formula  space group  functional  cell volume per atom [A^3/atom]  experiment
HgTe  F4̄3m, #216  PBE  37.4  volume 34.01 Å³/atom (diffraction)
Mn2Fe3  C2/m  MEAM (force field)  12.0  -
CsKPt₄Se₆  R3m, #160  PET-MAD-S 1.6 (machine-learned potential)  27.6  -
Al₂Ga₄Se₃S₃  Cm, #8  PET-OMat-S+D3(BJ) (machine-learned potential)  23.0  -
CsCl-type RuTi  -  PBE  14.6  volume 14.47 Å³/atom (diffraction)
Cu3AgCl4  P-43m  revPBE  22.7  -
α-cristobalite SiO2  P43212  r2SCAN  14.3  volume 14.27 Å³/atom (296 K, diffraction)
Ba2HfO4  I4/mmm  PBE  17.1  -